Simulation summary

## YAuOS (space group Cmme, no. 67)
LDA results
computed band gap: 0.21 eV

## Nb4Pt (space group R-3m, no. 166)
PBEsol results
computed band gap: 0.00 eV

## anatase-type ZrO2 (space group I41/amd, no. 141), at p = 4 GPa
HSE06 results
computed band gap: 5.64 eV
experiment: ZrO2 (phase not stated): band gap 5.8 eV (gate oxide)

## Ca2Rh3Cd (space group R-3m, no. 166), using the Ca2Rh3Zn cell parameters
PBEsol+SOC results
computed band gap: 0.00 eV

## W2NiAl3 (space group R-3m, no. 166)
AM05 results
computed band gap: 0.00 eV

## CsRb3Co2O4 (space group Amm2, no. 38)
HSE06 results
computed band gap: 2.56 eV

## Zr5Si (space group R32), on the lattice of Ti5Si
vdW-DF2 results
computed band gap: 0.00 eV

## Zr6HfAl (space group P-6m2, no. 187)
HSE06 results
computed band gap: 0.00 eV

## HfPd2 (space group P6/mmm, no. 191)
N12 results
computed band gap: 0.00 eV

## CaLaYAg (space group P4mm, no. 99)
HSE06 results
computed band gap: 0.00 eV

## Zn4SSeTe2 (space group Cm, no. 8), -3% axial strain in the [010] direction
HSE06 results
computed band gap: 1.18 eV

## AuPdSn (space group F-43m, no. 216)
HSE06 results
computed band gap: 0.00 eV

## Ti2MoAu (space group P4/mmm, no. 123)
HSEsol results
computed band gap: 0.00 eV

## YSeCl (space group Pmmn, no. 59)
rVV10 results
computed band gap: 2.15 eV

## TiCo2Pt (space group P4/mmm, no. 123), under biaxial strain of -0.75% in the (001) plane
r2SCAN+rVV10 results
remark: doubtful
computed band gap: 0.00 eV

## Hf2PtNiGe2 (space group P-4m2, no. 115)
r2SCAN results
computed band gap: 0.37 eV

## TaAlRu4 (space group F-43m, no. 216)
HISS results
computed band gap: 0.00 eV

## AlIn6GaN8 (space group P3m1), on the lattice of ScIn6GaN8
MGGAC results
computed band gap: 0.54 eV

## SiAsS (space group P-1, no. 2)
HSE06+D3 results
computed band gap: 2.01 eV

## Li2MnSnSe4 (space group I-4)
BLYP results
computed band gap: 1.28 eV
experiment: Li2MnSnSe4 (orthorhombic): band gap 2.03 eV

## Zr3Ti3Ge2P (space group P-62m)
HISS results
computed band gap: 0.00 eV

## KLi2LaP2 (space group P-3m1, no. 164)
evGW@r2SCAN results
computed band gap: 2.14 eV

## MoSi2-type Au2Al, under biaxial strain of +0.5% in the (001) plane
HSE12 results
computed band gap: 0.00 eV
experiment: unstrained Au2Al (phase not stated): band gap 0 eV (metallic, no gap)

## full-Heusler LuPd2Sn, [001]–[110] shear strain: +0.75%
WC results
computed band gap: 0.00 eV
experiment: unstrained LuPd2Sn (BiF3 type, Fm-3m): band gap 0 eV (a metal, no gap)

## KSrP (space group F-43m)
QSGW results
computed band gap: 2.55 eV

## Mn3Si (space group Pm-3n, no. 223), using the Mo3Si cell parameters
HSE06 results
computed band gap: 0.00 eV
experiment: unstrained Mn3Si (Fm-3m): band gap 0 eV (a metal, no gap)

## Ga2AlPSb2 (space group Imm2)
HSE06 results
computed band gap: 0.94 eV

## RaMg2S2O (space group Immm, no. 71)
HSE06 results
computed band gap: 3.18 eV

## TaMoW2 (space group Fm-3m, no. 225), using the TaNbW2 cell parameters
rSCAN results
computed band gap: 0.00 eV

## LaPdBi2 (space group P4/nmm, no. 129)
N12 results
computed band gap: 0.00 eV

## SnCdS2 (space group P3m1, no. 156)
N12-SX results
computed band gap: 1.72 eV

## Al4PNSb2 (space group P-4m2, no. 115)
HSE06 results
remark: doubtful
computed band gap: 0.22 eV